First-principles data

tetragonal ordered Cd0.2Zn0.8Se [I-4m2, no. 119] by GGA-PBEsol => lattice constant a 4.038 Å, lattice constant c 28.80 Å, density 5.436 g/cm³, mean distance to the nearest neighbour 2.464 Å
cubic ordered Mg0.75Zn0.25O [Pm-3m, no. 221] by GGA-PBE => lattice constant a 4.273 Å, density 4.306 g/cm³, mean distance to the nearest neighbour 2.136 Å, shortest distance from O to its first shell of neighbours 2.136 Å, longest distance from O to its first shell of neighbours 2.136 Å
nisbite (NiSb2), under biaxial strain of +1.6% in the (010) plane by r2SCAN meta-GGA => lattice constant a 5.294 Å, lattice constant b 6.262 Å, lattice constant c 3.919 Å, density 7.726 g/cm³, mean distance to the nearest neighbour 2.545 Å, shortest distance from Sb to its first shell of neighbours 2.545 Å; vs experiment: NiSb2 (Pnnm): a = 5.182, b = 6.317, c = 3.84 Å (diffraction, on the paper's own axes); unstrained NiSb2 (marcasite, Pnnm): density 8.01 g/cm³ (from X-ray cell)
tetragonal BaPbSn2O6 [I-42m, no. 121], under biaxial strain of -1.5% in the (001) plane by GGA-PBE => lattice constant a 5.758 Å, lattice constant c 8.518 Å, density 7.972 g/cm³, mean distance to the nearest neighbour 2.209 Å, shortest distance from O to its first shell of neighbours 2.069 Å, longest distance from O to its first shell of neighbours 2.130 Å
trigonal CuBiSbCl [P3m1, no. 156] by PBE+D3(BJ) => lattice constant a 4.022 Å, lattice constant c 8.398 Å, density 6.066 g/cm³, mean distance to the nearest neighbour 2.561 Å, shortest distance from Cl to its first shell of neighbours 2.399 Å, longest distance from Cl to its first shell of neighbours 2.399 Å
In3GaAl2N6 [P3m1] by GGA-PBEsol => lattice constant a 3.324 Å, lattice constant c 16.39 Å, density 5.845 g/cm³, mean distance to the nearest neighbour 1.977 Å, shortest distance from Ga to its first shell of neighbours 1.922 Å, longest distance from Ga to its first shell of neighbours 2.012 Å
rhombohedral AgCrS2 [R3m, no. 160], -1% uniaxial strain parallel to [0001] by r2SCAN meta-GGA => lattice constant a 3.540 Å, lattice constant c 20.15 Å, density 5.101 g/cm³, mean distance to the nearest neighbour 2.405 Å, shortest distance from Cr to its first shell of neighbours 2.388 Å, longest distance from Cr to its first shell of neighbours 2.446 Å; vs experiment: unstrained AgCrS2 (R3m): a = 3.487 Å
trigonal TiSnNbS6 [P3m1, no. 156], -1% uniaxial strain parallel to [11-20] by PBE+D3(BJ) => lattice constant a 3.456 Å, lattice constant c 17.09 Å, density 4.271 g/cm³, mean distance to the nearest neighbour 2.479 Å, shortest distance from Sn to its first shell of neighbours 2.521 Å, longest distance from Sn to its first shell of neighbours 2.532 Å
CdMnSe2 [C2/m], -1% biaxial strain in the (010) plane by GGA-PBEsol => lattice constant a 14.22 Å, lattice constant b 3.910 Å, lattice constant c 6.696 Å, density 6.571 g/cm³, mean distance to the nearest neighbour 2.695 Å, shortest distance from Se to its first shell of neighbours 2.658 Å
hexagonal SiC [P-6m2, no. 187] by rev-vdW-DF2 => lattice constant a 3.097 Å, lattice constant c 6.644 Å, density 2.413 g/cm³, mean distance to the nearest neighbour 1.788 Å, shortest distance from Si to another atom 1.788 Å; vs experiment: SiC (α (6H), P63mc): density 3.2 g/cm³
tetragonal Pb2ZrTiO6 [P4mm, no. 99], -1% uniaxial strain parallel to [110] by GGA-PBE => lattice constant a 3.973 Å, lattice constant c 9.118 Å, density 7.492 g/cm³, mean distance to the nearest neighbour 2.062 Å, shortest distance from Ti to its first shell of neighbours 1.754 Å, longest distance from Ti to its first shell of neighbours 1.754 Å
L12 Ni3Ge, under 2 GPa by GGA-PBEsol => lattice constant a 3.515 Å, density 9.507 g/cm³, mean distance to the nearest neighbour 2.486 Å, shortest distance from Ni to its first shell of neighbours 2.486 Å, longest distance from Ni to its first shell of neighbours 2.486 Å, change in volume -0.898 %; vs experiment: Ni3Ge (ordered Cu3Au type, Pm-3m) at ambient pressure: a = 3.57 Å
hexagonal Eu5CuPb3 [P63/mcm, no. 193] by PBE+U => lattice constant a 10.06 Å, lattice constant c 7.039 Å
NaLiSe2 [P63/mmc] by r2SCAN meta-GGA => lattice constant a 4.487 Å, lattice constant c 10.23 Å, density 3.498 g/cm³, mean distance to the nearest neighbour 2.681 Å
monoclinic Na2CoNiO3 [C2/c, no. 15] by PBE+U => lattice constant a 12.64 Å, lattice constant b 11.04 Å, lattice constant c 5.560 Å, β of the conventional cell 114.5 °
Cs2AgYBr6 [I4/mmm] by GGA-PBEsol => lattice constant a 7.845 Å, lattice constant c 11.09 Å, density 4.585 g/cm³, mean distance to the nearest neighbour 2.993 Å
tetragonal Sr2TiSnO6 [I4/m, no. 87] by GGA-PBEsol => lattice constant a 5.581 Å, lattice constant c 8.023 Å, density 5.817 g/cm³, mean distance to the nearest neighbour 2.093 Å
orthorhombic ordered Ta0.25Nb0.75C [Cmmm, no. 65], under biaxial strain of -2% in the (001) plane by GGA-PBE => lattice constant a 6.209 Å, lattice constant b 8.787 Å, lattice constant c 3.208 Å, density 9.632 g/cm³, mean distance to the nearest neighbour 2.195 Å, shortest distance from C to its first shell of neighbours 2.189 Å
monoclinic ordered Sc0.75In0.25N [P21/m, no. 11], -0.75% uniaxial strain parallel to [100] by r2SCAN meta-GGA => lattice constant a 5.515 Å, lattice constant b 3.232 Å, lattice constant c 10.68 Å, density 5.413 g/cm³, mean distance to the nearest neighbour 2.241 Å, shortest distance from In to its first shell of neighbours 2.303 Å
WSeTe [P63mc] by PBE+D3(BJ) => lattice constant a 3.382 Å, lattice constant c 13.21 Å, density 9.912 g/cm³, mean distance to the nearest neighbour 2.601 Å
KNaNiF4 [Fmm2], at 5 GPa by GGA-PBE => lattice constant a 5.533 Å, lattice constant b 5.532 Å, lattice constant c 12.24 Å, density 3.489 g/cm³, mean distance to the nearest neighbour 2.083 Å, shortest distance from Ni to its first shell of neighbours 1.958 Å
monoclinic ordered Cd0.75Hg0.25Te [Pm, no. 6] by GGA-PBE => lattice constant a 7.680 Å, lattice constant b 4.688 Å, lattice constant c 8.096 Å, density 5.971 g/cm³, mean distance to the nearest neighbour 2.867 Å, β of the conventional cell 90.01 °
tetragonal BaPbZr2O6 [I4mm, no. 107], under biaxial strain of +1.6% in the (001) plane by GGA-PBEsol => lattice constant a 5.976 Å, lattice constant c 8.330 Å, density 6.954 g/cm³, mean distance to the nearest neighbour 2.197 Å, shortest distance from O to its first shell of neighbours 2.015 Å, longest distance from O to its first shell of neighbours 2.150 Å
clinocervantite (SbO2) by GGA-PBEsol => lattice constant a 12.07 Å, lattice constant b 4.870 Å, lattice constant c 5.407 Å, density 6.647 g/cm³, mean distance to the nearest neighbour 2.006 Å, β of the conventional cell 104.7 °; vs experiment: a = 12.061, b = 4.836, c = 5.383 Å (single crystal, single-crystal X-ray diffraction, on the paper's own axes); SbO2 (cervantite, Pna21): density 6.64 g/cm³